Computed values

compound  symmetry  case  functional  remark  result  experiment
monoclinic sodium thallium calcium sulfide NaTlCaS<sub>2</sub>  #12  -  r2SCAN  -  static dielectric constant ε<sub>0</sub> 14.8  -
cubic titanium tantalum carbide Ti<sub>3</sub>TaC  #221  -  r2SCAN  without LO-TO splitting  maximum zone-center phonon frequency (no LO-TO splitting) 597 cm⁻¹  -
chalcopyrite InAgS<sub>2</sub>  #122  -  r2SCAN+D3(BJ)  -  mean atomic volume 24.2 Å3/atom  volume = 24.16 Å³/atom (diffraction)
MgTi2Mo  P4/mmm  -  SevenNet-0 (machine-learned potential)  doubtful: it relaxed to a cell whose proportions differ from the given one's by over 8%; without LO-TO splitting  maximum zone-center phonon frequency (no LO-TO splitting) 222 cm⁻¹  -
tetragonal MoWCdSrO<sub>8</sub>  #82  -  PET-OMat-S (machine-learned potential)  without LO-TO splitting  maximum zone-center phonon frequency (no LO-TO splitting) 842 cm⁻¹  -
rhombohedral Hf<sub>2</sub>Pt<sub>2</sub>GeSn  #160  -  PET-MAD-S 1.6 (machine-learned potential)  -  mean atomic volume 20.2 Å3/atom  -
tetragonal Be<sub>2</sub>Cd<sub>3</sub>SeTe<sub>4</sub>  #119  -  HSE06  -  calculated electronic band gap 1.83 eV  -
monoclinic In<sub>2</sub>Ag<sub>2</sub>Se<sub>3</sub>Te  #5  -  AK13  -  calculated electronic band gap 1.05 eV  -
Rb2GeF4Br2  I4/mmm  +1.5% biaxial strain in the (100) plane  PBEsol  -  mean atomic volume 25.4 Å3/atom  -
Cu5Sn  C2  -  PBEsol  -  ΔE<sub>f</sub> 0.01 eV/atom  -
orthorhombic Ca<sub>2</sub>SiGeO<sub>6</sub>  #26  -  PBEsol  -  hole effective mass (harmonic mean over directions) 6.102 mₑ; G<sub>Hill</sub> 43.42 GPa; polycrystalline Young's modulus (Hill) 106.2 GPa; isotropic Poisson ratio (VRH) 0.224; polycrystalline longitudinal elastic wave velocity v<sub>l</sub> 5.836 km/s  -
monoclinic Au<sub>4</sub>SnSiBi<sub>4</sub>  #6  -  OFR2  -  density of states N(E) averaged over approximately E<sub>F</sub> ± 0.2 eV 0.469 states/eV per atom  -
monoclinic cesium gallium telluride CsGaTe<sub>2</sub>  #5  -  HSE06  -  calculated lowest direct band-gap energy E<sub>dir</sub> 2.420 eV  -
rhombohedral cesium lead bromide CsPbBr<sub>3</sub>  #167  +1.5% biaxial strain parallel to (0001)  ωB97X  -  mean atomic volume 42.0 Å3/atom  unstrained CsPbBr3 (Pnma): volume = 39.83 Å³/atom (diffraction)
In3AlSbP3  Pmm2  -  PET-OMAD-S (machine-learned potential)  -  ΔE<sub>f</sub> -0.20 eV/atom  -
tetragonal B<sub>4</sub>P<sub>2</sub>AsSb  #115  -  PBEsol  -  lowest zone-centre optic mode frequency (negative when imaginary) 125.5 cm⁻¹  -